Compound	Space group	Case	Method	Remark	Result	observed
tetragonal Ag2 Sn1 Zn1	I-4m2, #119	-	r2SCAN	-	in-plane ρλ product 9.433 10⁻¹⁶ Ω m²	-
trigonal S3 Sc2	P-3m1, #164	-	r2SCANh	-	calculated VBM–CBM gap 2.49 eV	S3 Sc2 (Fddd): optical gap = 2.53 eV (at an unstated temperature, by diffuse reflectance, on a powder)
rhombohedral Cl6 Cs1 La1 Na2	R3, #146	-	r2SCAN	-	ρ 2.865 g/cm³; mean nearest-neighbour (NN) spacing 2.839 Å; unit cell dimension a 7.340 Å; length of lattice vector c 19.77 Å; average distance from the Cl site to its 3 nearest neighbors 2.819 Å	-
monoclinic Ag2 S2 Se2 Si1 Zn1	Pc, #7	-	r2SCAN	-	CBM effective mass 0.18 m₀	-
rhombohedral Pb2 Se3	R-3m, #166	-	HSE06	doubtful: it includes the strain energy of another functional's geometry	E_form -0.23 eV atom⁻¹	-
rhombohedral Ga1 In6 P7	R3m, #160	-	r2SCAN50	-	volume per atom 24.2 Å³ per atom	-
HfPtS3Se	Cm	-	r2SCAN+D3(BJ)	-	volume per atom 21.4 Å³ per atom	-
tetragonal Cu1 Ga1 Ni2	P4/mmm, #123	shear strain of +4.5% between the [110] and [001] directions	PET-OMat-S (machine-learned potential)	-	lowest zone-center optical phonon frequency (negative if imaginary) 148.8 cm⁻¹	-
hexagonal Ag1 La1 O2	P63/mmc, #194	-	r2SCAN+D3(BJ)-ATM	-	volume per atom 19.3 Å³ per atom	-
fluorite-type SrCl2	-	ε_[110] = -0.8%, uniaxial	evGW0@r2SCAN	-	calculated min. direct gap 8.597 eV	unstrained SrCl2 (Fm-3m): band gap = 7.5 eV (Cl K and L2)
BaSrN6Cl2	Pm	-	LAK	-	E_form -1.13 eV atom⁻¹	-
HfNb2N3	P-6m2	-	PBEsol	-	room-temperature resistivity 29.7 uOhm cm	-
NbSi2C3	Imm2	-	PET-OMat-S (machine-learned potential)	-	GH 77.54 GPa; Young's modulus (Voigt–Reuss–Hill average) 204.8 GPa; Poisson's ratio (Voigt–Reuss–Hill average) 0.321; polycrystalline longitudinal sound velocity 8.197 km s⁻¹; transverse acoustic velocity vT in polycrystalline form 4.213 km s⁻¹; θD^el 618.3 K	-
cubic F6 Mg1 Ti1	Fm-3m, #225	-	r2SCAN+D3(BJ)	-	total (electronic + ionic) dielectric constant 5.9	-
orthorhombic Ir1 Sr1 Zn1	Imma, #74	-	PET-OMat-S (machine-learned potential)	-	E_form -0.26 eV atom⁻¹	-
Li2AgPSe2S2	Fmm2	-	r2SCAN+D4	-	volume per atom 21.1 Å³ per atom	-